1. intermetallic Hf<sub>3</sub>Fe in Pm-3n: PET-OMat-S (machine-learned potential) (remark: not the ground state) elastic constant C11 132.7 GPa, elastic constant C12 102.7 GPa, elastic constant C44 -76.66 GPa
2. ZrNbSi2Sb2 in P4mm: DFT-PBEsol density 7.120 g/cm³, mean distance to the nearest neighbour 2.732 Å, lattice constant a 3.662 Å, lattice constant c 8.416 Å, mean distance from the Sb site to its 9 nearest neighbours 3.042 Å
3. PbBiTe3 in P21/m: DFT (LDA) (remark: doubtful: it includes the strain energy of another functional's geometry) formation energy -0.18 eV/atom
4. BiLi2RbCs3As in P3m1, trigonal: DFT-HSE06 (remark: doubtful: it relaxed to a cell whose proportions differ from the given one's by over 8%) calculated smallest direct gap 0.187 eV
5. intermetallic La<sub>3</sub>Pd<sub>4</sub>Ga<sub>4</sub> in Immm: PET-OMAD-S (machine-learned potential) (remark: doubtful: it relaxed to a cell whose proportions differ from the given one's by over 8%; without LO-TO splitting) highest zone-center phonon frequency 208 cm-1
6. Zr<sub>3</sub>GeO in Cmcm: mBEEF (remark: doubtful: it includes the strain energy of another functional's geometry) formation energy -1.59 eV/atom
7. SnGe<sub>2</sub>SeTe<sub>2</sub> in I4/mmm: PET-OMat-S (machine-learned potential) volume 27.3 Å³/atom
8. C6H18B3Cl6N3Si3 in R3c: HSE06+D3(BJ) calculated smallest direct gap 6.765 eV
9. intermetallic Li<sub>3</sub>LuBi<sub>2</sub> in P-3m1: DFT-HSE06 calculated band gap 0.00 eV
10. C<sub>14</sub>H<sub>18</sub>Br<sub>2</sub>N<sub>2</sub>Pd in P-1, pressure: 6 GPa: rVV10 (remark: doubtful) hole mass (harmonic mean over directions) 3.717 m_e
11. fluorite CaF<sub>2</sub>, +3% (110) biaxial strain: MACE-MPA-0 (machine-learned potential) volume 14.6 Å³/atom; vs experiment: unstrained CaF2 (Fm-3m): volume = 13.58 Å³/atom (diffraction)
12. intermetallic Mn<sub>5</sub>V<sub>3</sub> in Cmmm: DFT-PBEsol formation energy -0.21 eV/atom
13. intermetallic Cr<sub>7</sub>Sn in Pm-3: DFT-PBEsol volume 12.4 Å³/atom
14. iron aluminum germanide Fe<sub>6</sub>AlGe in P-6m2, ferromagnetic order: HISS net magnetic moment 2.10 μB/atom
15. intermetallic TaMoAuAl<sub>5</sub> in Pmm2: vdW-DF-cx density of states within about 0.2 eV of the Fermi level 0.307 states/eV per atom
16. AlGaTeSSe in Pc, under +3.38% shear between [100] and [010]: DFT-PBEsol mean electron effective mass 0.79 m_e
17. intermetallic Hf<sub>2</sub>TaMn<sub>3</sub> in R-3m: optB86b-vdW formation energy -0.22 eV/atom
18. Re<sub>3</sub>Se<sub>2</sub>Te<sub>4</sub> in P3m1: DFT (LDA) calculated band gap 0.00 eV
19. weberite-type Na<sub>2</sub>NiCrF<sub>7</sub>: DFT-r2SCAN largest spin moment on one atom 2.883 μB
20. hafnium iridium palladium silicide Hf<sub>2</sub>IrPdSi<sub>2</sub> in Pmc2<sub>1</sub>: DFT-PBEsol density of states within about 0.4 eV of the Fermi level 0.508 states/eV per atom, energy relative to the P21/c order 11.65 meV/atom
21. C<sub>5</sub>H<sub>8</sub>S<sub>3</sub> in C2/c: r²SCAN+rVV10 hole mass (harmonic mean over directions) 2.546 m_e
22. BaAl<sub>2</sub>GeO<sub>6</sub> in R-3: HLE16 mean electron effective mass 0.57 m_e
23. C16H4F6As2S2 in P-1: HSE06+D3 calculated band gap 1.79 eV
24. intermetallic Ti<sub>4</sub>TaAl<sub>5</sub> in P4/mmm: MACE-MPA-0 (machine-learned potential) volume 16.3 Å³/atom